At the DFT (r2SCAN) level, BaSnF4 [Amm2] shows a volume of 19 Å³ per atom. According to DFT (PBEsol), B12AsP [R3m] has a volume of 9 Å³ per atom. At the DFT-LDA level, SrH2S2 [P-3m1] shows a volume of 20 Å³ per atom. At the DFT-LDA level, Ta3W2 [R-3m] shows a volume of 16 Å³ per atom. According to PET-OMat-S (machine-learned potential), NaInSe2 [P-3m1] (biaxially strained by -1% in the (0001) plane) has a volume of 25 Å³ per atom. In experiments on unstrained NaInSe2 (R-3m), the volume is 23.79 Å³/atom (diffraction). According to DFT (PBEsol), SnGe5 [P3m1] (at 3 GPa) has a volume of 24 Å³ per atom. According to LDA+U, LaAg2In [Fm-3m] has a volume of 22 Å³ per atom. When LaAg2In (Fm-3m) is measured, the volume is 22.90 Å³/atom (diffraction). At the hybrid DFT (HSE06) level, PdAu2In4 [R-3m] shows a volume of 22 Å³ per atom. According to r2SCAN+D3(BJ), BTe [R-3m] has a volume of 21 Å³ per atom. According to rVV10, InBr2I [P-1] (at 2 gigapascals) (remark: doubtful: it relaxed to a cell whose proportions differ from the given one's by over 8%) has a volume of 32 Å³ per atom. According to PET-OMat-S+D3(BJ) (machine-learned potential), Lu2O2S [P-3m1] has a volume of 15 Å³ per atom. According to MACE-MPA-0+D3(BJ) (machine-learned potential), LaLu3O6 [Pmn21] has a volume of 13 Å³ per atom. At the DFT (PBEsol) level, MgAg2GeSe4 [I-4] ([100] axis strained uniaxially by +1.6%) shows a volume of 25 Å³ per atom. At the HSEsol level, HfSc3Ni2 [Fmm2] shows a volume of 18 Å³ per atom. At the DFT (r2SCAN) level, MnCoPtNi [Pmmm] (-1.5% biaxial strain in the (001) plane) shows a volume of 13 Å³ per atom. At the r2SCAN+rVV10 level, VS [Cm] shows a volume of 14 Å³ per atom. In the lab, VS (P63/mmc) shows a volume of 14.21 Å³/atom (diffraction).